We ran PBEsol on the barium silver oxide Ba4Ag2O [P2_1/m] and found that its D(E) averaged from about 0.4 eV below to about 0.4 eV above E_F is 0.709 states/eV per atom, its Hill-averaged shear modulus G_H is 7.41 GPa, its isotropic Young's modulus in the Voigt–Reuss–Hill (VRH) scheme is 19.52 GPa, its isotropic Poisson ratio (VRH) is 0.317, its longitudinal wave speed c_L in a polycrystal is 2.351 km s⁻¹ and its polycrystalline transverse sound velocity is 1.217 km s⁻¹.
When Pt4SSe4Te3 [P1] is calculated with optPBE-vdW, the D(E) averaged from about 0.4 eV below to about 0.4 eV above E_F is 0.345 states/eV per atom.
We ran LDA on Cl substituting for O (site 1 of 3) in SnGa2O4 [Ama2] (1 in 24) (remark: doubtful: it includes the strain energy of another functional's geometry) and found that its energy of substitution is 3.66 eV.
We ran HSE06 on Ru on the Ag site (RuAg) in chalcopyrite AgAlS2 (substitution level 1/10) and found that its computed largest energy gap near the Fermi level is 2.065 eV, its computed energy of the lowest unoccupied state relative to the highest occupied state is 2.065 eV, its total spin magnetic moment of the cell is 3 μ_B and its maximum atom-resolved spin moment is 2.214 μ_B. In the lab, undoped AgAlS2 (I-42d) shows a band gap of 3.13 eV (single crystal, room-temperature gap).
When a neutral Ga-site vacancy (VGa) (site 1 of 2) in intermetallic CaYAu2Ga4 [Amm2] (32-atom cell, chemical potentials of the pure elements) is calculated with PBEsol, the defect formation energy is 1.44 eV.
When a neutral Ir-site vacancy (VIr) (site 3 of 3) in lanthanum iridium tin germanide La2Ir4Sn3Ge [P-4m2] (30-atom cell, chemical potentials of the pure elements) is calculated with r2SCAN, the defect formation energy is 0.86 eV.
We ran PBEsol on AgSnBi [I4mm] and found that its volume is 24.4 Å3/atom.
When intermetallic Pt10NiPd [Cm] is calculated with LDA (remark: doubtful: it includes the strain energy of another functional's geometry), the mixing energy relative to Pt5Ni and Pt5Pd in the Amm2 structure is 19.16 meV per atom.
When a neutral Se-site vacancy (VSe) (site 2 of 3) in tantalum palladium selenide Ta2PdSe6 [C2/m] (27 atoms/cell) is calculated with LDA, the D(E) averaged from about 0.4 eV below to about 0.4 eV above E_F is 0.235 states/eV per atom.
We ran r²SCAN+D3(BJ)+SOC on Zr on the Y site (ZrY) (20-fold site) in intermetallic Y3Ag2Al7 [R-3m] (doped with 8.33% zirconium) and found that its D(E) averaged from about 0.4 eV below to about 0.4 eV above E_F is 0.329 states/eV per atom.
We ran r²SCAN+D3(BJ) on Bi substituting for Te (site 2 of 4) in HfTiSe2Te2 [P3m1] (1 in 12) and found that its D(E) averaged from about 0.4 eV below to about 0.4 eV above E_F is 0.340 states/eV per atom.
When Mn substituting for Cr in TaCrGa [C2/m] (1 in 12) is calculated with r2SCAN, the energy of substitution is -0.01 eV.